DFT results

crystal; symmetry; case; theory; remark; result; experiment
Y₄InN₅; R3̄m; using the Sc₄InN₅ cell parameters; GGA-PBE; -; calculated smallest valence-to-conduction band gap at the same k-point 0.671 eV; -
AgCuS (silver copper sulfide); Cmcm; pressurized to 5 GPa; GGA-PBEsol; doubtful; conduction-band effective mass 0.34 mₑ; -
hexagonal Mg₂Ni; -; pressurized to 15 GPa; GGA-PBE; -; density of states N(E) averaged over approximately E_F ± 0.4 eV 0.440 states/eV per atom; -
rutile HfO2; P42/mnm; -; r2SCAN meta-GGA; -; lowest zone-center optical phonon frequency (negative if imaginary) 96.37 cm^-1; -
CsLaCl₄; R3̄m; pressurized to 4.5 GPa; GGA-PBEsol; -; "unit cell dimension a 4.853 Å; cell parameter along the c axis 25.14 Å; theoretical density 4.019 g/cm3; mean nearest-neighbour (NN) spacing 2.838 Å; d_min(Cs–first shell) 3.181 Å; longest Cs–neighbour distance in the first coordination sphere 3.444 Å"; -
ordered Sb₂Se₁.₅Te₁.₅; -; freestanding sheet, +1.5% in-plane biaxial strain; r2SCAN meta-GGA; doubtful; valence band maximum below the vacuum level 5.18 eV; -
W₃GeSi₅; Fmm2; pressurized to 4 GPa; r2SCAN meta-GGA; doubtful: the average over energy may be far from the value at the Fermi level itself, and can even change the other way; density of states N(E) averaged over approximately E_F ± 0.2 eV 0.071 states/eV per atom; -
willemite-II silicon nitride; -; -; PBEsol+D3; -; mean atomic volume 9.6 Å3/atom; Si3N4 (P63/m): volume = 10.39 Å³/atom (150 K, diffraction)
WVSn₂S₈; C2/m; +0.75% [010] uniaxial strain; PET-OMAD-S (machine-learned potential); -; mean atomic volume 21.5 Å3/atom; -
Mg₃P₂ (magnesium phosphide); Pn3̄m; -; GGA-PBE; without LO-TO splitting; top zone-centre optical mode 377 cm^-1; -
Nb₃FeAl₂C; Fd3̄m; -; GGA-PBE; -; maximum site-projected spin moment 0.000 μ_B; -
antiperovskite Ti₃AlN; -; [110] axis strained by +3%, remaining dimensions unchanged; DFT-LDA; doubtful; elastic strain energy 8.292 meV/atom; -
Mg₁₀GaBi; C2; -; SevenNet-0 (machine-learned potential); -; bulk modulus B_0 37 GPa; -
Fe (iron); I4/mmm; -1.2% biaxial strain parallel to (110); GGA-PBE; -; net spin moment 0.00 μ_B/atom; Fe (bct, I4/mmm): saturation moment per atom = 2.2 μB (40 K, 0.8 nm film on MgO(001), Au capped, polarised neutron reflection)
Pd₄Cu₅Sn₃; P3m1; -; GGA-PBE; -; density of states N(E) averaged over approximately E_F ± 0.4 eV 0.357 states/eV per atom; -
PtPdF8; C2; -; GGA-PBE; without LO-TO splitting; top zone-centre optical mode 644 cm^-1; -